Crystal	Space group	Case	Method	Mean atomic volume [Å^3/atom]	lab value
Sn4SSe5Te2	P3m1	+3% (0001) biaxial strain	PBE+D3(BJ)	27	-
YGaN2	P3m1	-	DFT (PBE)	15	-
hexagonal CdTe	P63mc	ε_[1-100] = +1%, uniaxial	DFT (PBE)	37	unstrained CdTe (F-43m): volume = 34.01 Å³/atom (diffraction)
Cd2MgS2Se	P3m1	-	PET-OMat-S (machine-learned potential)	26	-
CdS	P63mc	at 12 GPa	PET-MAD-S 1.6 (machine-learned potential)	22	CdS (F-43m) at ambient pressure: volume = 24.81 Å³/atom (diffraction)
α-Ta2C	P-3m1	-1.2% (0001) biaxial strain	DFT (LDA)	13	unstrained Ta2C (P-3m1): volume = 13.77 Å³/atom (293 K, diffraction)
TaSbS5	Cmcm	-	DFT (PBE)	35	-
CoPt3Ni4Si8	Pm	-	DFT (PBE)	13	-